Computed values

We ran AM05 on Ti4Pt4In2BiSb in I-4 (+4.5% uniaxial strain along [110], other dimensions held) and found that its calculated smallest direct gap is 0.553 eV.
When Cd2 Hg2 Mg2 S5 Te1 in C2 (uniaxial [010] strain of -1.5%) is calculated with LAK, the calculated smallest direct gap is 1.359 eV.
When ZrTi3S8 in R-3m (at 1.5 GPa) is calculated with HSE06, the calculated smallest direct gap is 0.324 eV.
When the potassium copper antimonide K5CuSb2 in R-3m is calculated with HSE06, the calculated smallest direct gap is 1.559 eV.
We ran PBE0 on monoclinic HfO2 in P21/c (uniaxial [100] strain of -2.4%) and found that its calculated smallest direct gap is 6.610 eV. Experiment gives unstrained HfO2 (monoclinic, P21/c) a smallest direct gap of 5.61 eV (powder, 300 K, diffuse reflectance).
We ran HSE06 on MgLa2SiO6 in R-3 (on the lattice of MgY2SiO6) and found that its calculated smallest direct gap is 5.378 eV.
We ran PBEsol on ordered Sc0.5In0.5N in P3m1 (-4.5% strain along the [1-100] axis, no transverse cell relaxation) and found that its calculated smallest direct gap is 1.450 eV.
We ran evGW0@r2SCAN on the indium cadmium gallium fluoride InCdGaF6 in P312 ((0001) in-plane biaxial strain of +1.2%) and found that its calculated smallest direct gap is 5.988 eV.
We ran r2SCAN+D3(BJ) on the indium gallium telluride InGaTe3 in P21/m and found that its calculated smallest direct gap is 0.475 eV.
When the indium telluride In2Te5 in I4/m is calculated with LDA, the calculated smallest direct gap is 0.718 eV.
We ran r2SCAN on the silver aluminum oxide AgAlO2 in P63/mmc (uniaxial [0001] strain of +3%) and found that its calculated smallest direct gap is 2.420 eV.
We ran DD-RSH-CAM on the lithium oxide Li2O in Fm-3m (uniaxial [001] strain of +0.5%) and found that its calculated smallest direct gap is 9.147 eV.
We ran WC on AlBP2 in P-4m2 (at 12 GPa) and found that its calculated smallest direct gap is 0.474 eV.
When Al1 In2 P2 Sb1 in P3m1 is calculated with TASK, the calculated smallest direct gap is 1.150 eV.
We ran r2SCAN+rVV10 on the cesium potassium indium iodide Cs2KInI4 in P2/m and found that its calculated smallest direct gap is 3.213 eV.
When LiSi2P3 in Imm2 (+1.5% shear strain between [001] and [100]) is calculated with HSE06, the calculated smallest direct gap is 0.770 eV, the energy relative to the unstrained cell is 0.653 meV/atom and the shear stress is 0.722 GPa.
When the potassium copper gold oxide K2CuAuO4 in Amm2 (same cell size and shape as Rb2CuAuO4) is calculated with DD-r2SCANH, the calculated smallest direct gap is 4.400 eV.
We ran PBEsol on ordered InTe0.5S0.5 in Pmn21 (uniaxial [001] strain of +2.4%) and found that its calculated smallest direct gap is 1.000 eV.
When Al6 N5 P1 in P31m is calculated with r2SCAN0, the calculated smallest direct gap is 5.505 eV.
When C2 F6 O3 in P-1 (6 GPa) is calculated with DD-RSH-CAM, the calculated smallest direct gap is 12.59 eV.
When the thallium indium chloride TlInCl3 in R3 (+1.5% (0001) biaxial strain, out-of-plane dimension fixed) is calculated with HSE06, the calculated smallest direct gap is 3.252 eV.
We ran HSE06 on Cu3 S5 Se1 Y3 in P31m and found that its calculated smallest direct gap is 1.641 eV.
When ordered In0.8Al0.2P in R3m is calculated with BLYP+D3(BJ), the calculated smallest direct gap is 0.937 eV. Measurements on In0.8Al0.2P (P63mc) find a band gap of 1.8 eV (nanostructure, 300 K, broad cathodoluminescence peak assigned to the shell).
We ran LDA on KNa2SbSeS3 in Cm and found that its calculated smallest direct gap is 1.783 eV.